With GW (G₀W₀@PBE), we obtain for rhombohedral BaTiO3 (space group R3m) a computed minimum vertical band gap of 4.206 eV. In the lab, BaTiO3 (tetragonal, P4mm) shows a smallest direct gap of 3.05 eV (single crystal, 298 K, from k^2 extrapolation, optical absorption edge).
With GGA-PBE, we obtain for NbVO5 (space group Cm) a computed minimum vertical band gap of 2.027 eV.
Calculations on TaZrGaO6 (space group P42nm, no. 102) (under 7.5 GPa) with HSE06@PBE yield a computed VBM–CBM gap of 4.37 eV.
With GGA-PBEsol, we obtain for YSc2AlN4 (space group Cm) (-1.5% biaxial strain in the (100) plane) a mean atomic volume of 11.1 Å^3/atom.
Calculations on CaSO4 (space group F-43m, no. 216) with PBEsol+D3(BJ) yield an electron band mass of 0.52 m_0.
With r²SCAN, we obtain for Hf3NbC4 (space group Pm-3m) a computed VBM–CBM gap of 0.00 eV.
Calculations on Pt3SnS4Se4 (space group P2/m, no. 10) with r²SCAN yield a computed minimum vertical band gap of 0.783 eV.
Calculations on Al6CuPt2 (space group I4/mmm, no. 139) (-0.75% isotropic strain within the (001) plane) with GGA-PBE yield a strain perpendicular to the (001) plane of 0.894 %.
With PBE+D3(BJ), we obtain for BiCdO2Cl (space group P21/m, no. 11) (uniaxial [001] strain of +0.5%) (remark: doubtful) a mh* (harmonic average over directions) of 2.241 m_0.
Calculations on Ag2BaO2 (space group I41/amd, no. 141) with PW91 (remark: doubtful: the differences between the cells may be largely numerical noise or rounding) yield a mh* (harmonic average over directions) of 0.687 m_0.
With PBE+U, we obtain for Mn4Lu2Sr2O11 (space group Cmmm, no. 65) a cell parameter a of 7.997 Å, a lattice constant b of 15.26 Å and a c lattice constant of 3.776 Å.
Calculations on ordered Hf3Ta0.5Nb0.5C4 (space group C2/m, no. 12) (-1.5% isotropic strain within the (001) plane) with GGA-PBEsol yield a computed VBM–CBM gap of 0.00 eV.
With r²SCAN, we obtain for Mg2CdZn3O6 (space group Pmmm) a mean atomic volume of 10.3 Å^3/atom.
Calculations on WMoTe4 (space group P-3m1) (-0.75% biaxial strain in the (0001) plane) with rev-vdW-DF2 yield a mh* (harmonic average over directions) of 0.579 m_0, a strain energy of 1.459 meV per atom and a mean in-plane stress (negative in compression) of -1.179 GPa.
With GGA-PBEsol, we obtain for CoGe2 (space group Cmce) (at 2 GPa) an average DOS within approximately ±0.4 eV of the Fermi level of 0.400 states/eV per atom.
With r²SCAN, we obtain for TcNaO4 (space group I41/a, no. 88) (under 3 GPa) a mh* (harmonic average over directions) of 2.539 m_0.
With r²SCAN, we obtain for SnBaO2 (space group P4mm, no. 99) (-2.25% isotropic strain within the (001) plane) a strain energy of 4.328 meV per atom and a mean in-plane stress (negative in compression) of -1.627 GPa.
Calculations on FePt2Ni (space group P4/mmm) with GGA-PBE yield a mean atomic volume of 13.7 Å^3/atom.
Calculations on HfTaO4 (space group R-3m) (-1.5% uniaxial strain along [0001], other dimensions held) with GGA-PBE yield an average nearest-neighbor distance of 2.163 Å, a min. Ta–1NN distance of 2.155 Å and a longest Ta–X distance (X = first-shell neighbor) of 2.167 Å.
Calculations on a sheet of Ti3Se4Te2 with rev-vdW-DF2 yield an average nearest-neighbor distance of 2.600 Å, a height difference Δz between the highest and lowest atoms of 15.99 Å, a cell parameter a of 3.588 Å and an average distance from the Ti site to its 6 nearest neighbors of 2.629 Å.
Calculations on Cu3Au-type Cu3Pt with EAM (force field) yield a mean atomic volume of 11.8 Å^3/atom.
With optB88-vdW, we obtain for Au4BeO6 (space group R-3m, no. 166) (remark: doubtful: the gap is so narrow that the bands may be inverted) a mh* (harmonic average over directions) of 1.255 m_0.
With GGA-PBE, we obtain for PdNiSi (space group F-43m, no. 216) a compression modulus of 161 GPa.
Calculations on Al2GaSb2As (space group P3m1, no. 156) (+3% isotropic strain within the (10-10) plane) with GGA-PBE (remark: without LO-TO splitting) yield a highest phonon wavenumber at q = 0 (without LO–TO splitting) of 319 1/cm.
Calculations on HfZrSiTa (space group Pm) with PET-MAD-S 1.6 (machine-learned potential) (remark: without LO-TO splitting) yield a highest phonon wavenumber at q = 0 (without LO–TO splitting) of 421 1/cm.
With GGA-PBEsol, we obtain for VMnSr2O6 (space group P4/mmm, no. 123) (under 4 GPa) a cell parameter a of 3.797 Å, a c lattice constant of 7.483 Å, a density of 5.805 g/cm³, an average nearest-neighbor distance of 2.030 Å and an average distance from the Mn site to its 6 nearest neighbors of 1.893 Å.
With r²SCAN, we obtain for CoSO4 (space group Cmcm) (spins ferromagnetic) a cell parameter a of 5.184 Å, a lattice constant b of 7.859 Å, a c lattice constant of 6.499 Å, a density of 3.888 g/cm³ and an average nearest-neighbor distance of 1.561 Å. In the lab, CoSO4 (Cmcm) shows a = 5.198 Å (298 K, powder X-ray diffraction, on the paper's own axes). In the lab, CoSO4 (α, Cmcm) shows a density of 3.86 g/cm³ (298 K, crystallographic).
With HSE06@PBE, we obtain for wurtzite AlN (space group P63mc) (+1% uniaxial strain along [0001]) a computed VBM–CBM gap of 5.54 eV. Experimentally, unstrained AlN (2H, P63mc) has a band gap of 6.2 eV (direct).
Calculations on Sn3Sb2 (space group Pn-3m, no. 224) (+2% isotropic strain within the (001) plane) with GGA-PBEsol yield a strain energy of 0.963 meV per atom and a mean in-plane stress (negative in compression) of 0.186 GPa.
With LDA, we obtain for a sheet of ScInSTe2 (remark: doubtful) an electron affinity of 4.87 eV.
With optB88-vdW, we obtain for Pt2Mo-type VNi2 (space group Immm) a computed VBM–CBM gap of 0.00 eV.
Calculations on ordered InTe0.25Se0.625S0.125 (space group Pm, no. 6) with MACE-MPA-0+D3(BJ) (machine-learned potential) (remark: without LO-TO splitting) yield a highest phonon wavenumber at q = 0 (without LO–TO splitting) of 254 1/cm.